DFT results

Q: What does evGW0@PBEsol give for monoclinic Rb2CaCd2Te4 (C2/m) (using the Cs2CaCd2Te4 cell parameters)?
A: The computed electronic band gap is 2.3 eV.

Task: estimate the mBEEF result for orthorhombic Cs2PdTe2 (Immm).
Answer: computed electronic band gap 1.1 eV

Q: What does r2SCAN+D3(BJ) give for tetragonal SrCu2Te2 (I4/mmm) (uniaxially strained by -2.4% along [100])?
A: The computed minimum direct band gap is 0.554 eV.

Q: What does r2SCAN-L give for orthorhombic ordered In0.25Al0.75P0.75Sb0.25 (Pmm2) ((001)-plane biaxial strain: +1.5%)?
A: The volume is 24 Å3/atom.

Q: What does TPSSh give for trigonal InAl5Sb6 (P3m1)?
A: The computed minimum direct band gap is 1.244 eV.

Q: What does hybrid DFT (HSE06) give for orthorhombic Y2TiNiCu2Al3 (Amm2)?
A: The volume is 18 Å3/atom.

Task: estimate the DFT (r2SCAN) result for hexagonal ordered Mg0.5Zn0.5S0.5Se0.5 (P63mc).
Answer: enthalpy of formation -1.2 eV atom⁻¹

Q: What does DFT (r2SCAN) give for tetragonal Fr2NaGaCl5F (I4mm) (remark: doubtful: the cell and its end members may not have kept one structure)?
A: The mixing energy relative to Fr2NaGaF6 and Fr2NaGaCl6 in the Fm-3m structure is 18.07 meV/atom.

Q: What does hybrid DFT (HSE06) give for Mn3Pt (P63/mmc) (remark: doubtful: a missing or small moment may come from starting with too little spin, or none)?
A: The volume is 11 Å3/atom.
Experiment gives Mn3Pt (Pm-3m) a volume of 14.08 Å³/atom (diffraction).

Task: estimate the hybrid DFT (HSE06) result for InGaNAs (R3m) (-2% biaxial strain in the (0001) plane).
Answer: mean in-plane normal stress in the tension-positive convention -3.699 GPa

Q: What does DFT (r2SCAN) give for hexagonal BaAl2O4 (P6322)?
A: The total (electronic + ionic) dielectric constant is 13.

Task: estimate the DFT (PBEsol) result for PtNi2Pb (I-4m2) (on the lattice of PtNi2Ga).
Answer: magnetic moment 0.0 Bohr magnetons per atom

Task: estimate the r2SCAN+D3(BJ)-ATM result for monoclinic Ba3MoO6 (C2/m) ((001)-plane biaxial strain: -0.75%).
Answer: mean high-frequency relative permittivity 4.477 and n_avg (long-wavelength limit, mean over directions) 2.116

Q: What does DFT (PBEsol) give for tetragonal TlO (I4/mmm) (remark: without LO-TO splitting)?
A: The highest phonon wavenumber at q = 0 (without LO–TO splitting) is 449 cm^-1.

Task: estimate the DFT-LDA result for monoclinic SrCaYAgSe4 (P2/m).
Answer: directionally averaged hole effective mass (harmonic mean) 0.474 m0 and mixing energy relative to Ca2YAgSe4 and Sr2YAgSe4 in the P2/m structure -5.969 meV/atom

Q: What does hybrid DFT (HSE06) give for CsNaCdS2 (P3m1)?
A: The computed electronic band gap is 2.0 eV.

Task: estimate the r2SCAN+D3(BJ)-ATM result for cubic AlNbO4 (F-43m).
Answer: volume 24 Å3/atom

Q: What does optB88-vdW give for rhombohedral AuInSe2 (R-3m)?
A: The density of electronic states g(E) within roughly 0.2 eV on either side of the Fermi level is 0.124 states/eV per atom.

Task: estimate the hybrid DFT (HSE06) result for tetragonal ordered Sn0.125Si0.875 (P-4m2) ((001)-plane biaxial strain: -1%).
Answer: computed minimum direct band gap 0.949 eV

Task: estimate the DFT (PBEsol) result for orthorhombic Sr2Pd3 (Immm).
Answer: density of electronic states g(E) within roughly 0.2 eV on either side of the Fermi level 0.363 states/eV per atom, isotropic shear modulus μ (Hill approximation) 27.18 GPa, VRH Young's modulus 72.26 GPa, free-carrier plasma energy averaged over all directions 3.132 eV, directionally averaged resistivity–mean free path product 26.93 10⁻¹⁶ Ω m² and Poisson's ratio (Voigt–Reuss–Hill average) 0.329

Task: estimate the PET-OMat-S (machine-learned potential) result for cubic Cs2NaAlF6 (Fm-3m) ((001)-plane biaxial strain: -1%) (remark: without LO-TO splitting).
Answer: highest phonon wavenumber at q = 0 (without LO–TO splitting) 500 cm^-1

Q: What does DFT (PBEsol) give for NbV3Ni4 (I4mm)?
A: The polycrystalline P-wave velocity is 5.982 km/s, the shear sound speed (polycrystalline) is 2.580 km/s and the θD from the mean sound velocity is 376.1 K.

Task: estimate the DFT (PBEsol) result for CaYAgIn (F-43m).
Answer: room-temperature resistivity 32 μΩ-cm

Q: What does DFT (r2SCAN) give for hexagonal Mn2N (P63/mmc) (at a pressure of 6 GPa)?
A: The volume change is -1.668 %.

Q: What does DFT (r2SCAN) give for rhombohedral Pb2ZnSnTe4 (R-3m) (using the Pb2CdSnTe4 cell parameters)?
A: The mean nearest-neighbour (NN) spacing is 3.147 Å and the mean Zn-site bond distance (CN = 6) is 3.013 Å.

Task: estimate the DFT (r2SCAN) result for orthorhombic BaHgZn2Ga (Imm2) (at a pressure of 2 GPa).
Answer: unit cell dimension a 4.577 Å, unit-cell parameter b 4.623 Å, length of lattice vector c 10.70 Å, D_calc 7.898 g/cm³, mean nearest-neighbour (NN) spacing 2.789 Å and mean Hg-site bond distance (CN = 4) 2.691 Å

Task: estimate the MS2 result for rhombohedral MgSc2C (R-3m) (using the MgSc2O cell parameters).
Answer: computed electronic band gap 0.0 eV

Q: What does DFT (PBEsol) give for NiAgCu3 (Imm2) (+1.5% biaxial strain in the (001) plane)?
A: The density of electronic states g(E) within roughly 0.2 eV on either side of the Fermi level is 0.453 states/eV per atom, the strain energy is 3.173 meV/atom and the mean in-plane normal stress in the tension-positive convention is 2.816 GPa.

Task: estimate the DFT (PBEsol) result for monoclinic PdTeO4 (C2/c).
Answer: isotropic shear modulus μ (Hill approximation) 19.98 GPa, VRH Young's modulus 49.86 GPa, Poisson's ratio (Voigt–Reuss–Hill average) 0.248, polycrystalline P-wave velocity 3.426 km/s and shear sound speed (polycrystalline) 1.983 km/s

Task: estimate the r2SCAN+rVV10 result for In2AlGaSe4 (C2).
Answer: electron effective mass 0.29 m0

Q: What does PET-OMat-S (machine-learned potential) give for orthorhombic ordered Mg0.75Hg0.25O (Pmm2)?
A: The volume is 13 Å3/atom.

Task: estimate the DFT (PBEsol) result for trigonal Ta2W3CN4 (P3m1).
Answer: density of electronic states g(E) within roughly 0.2 eV on either side of the Fermi level 0.367 states/eV per atom, isotropic shear modulus μ (Hill approximation) 216.2 GPa, VRH Young's modulus 547.1 GPa, elastic constant C11 683.4 GPa, elastic constant C12 208.9 GPa and elastic constant C13 228.5 GPa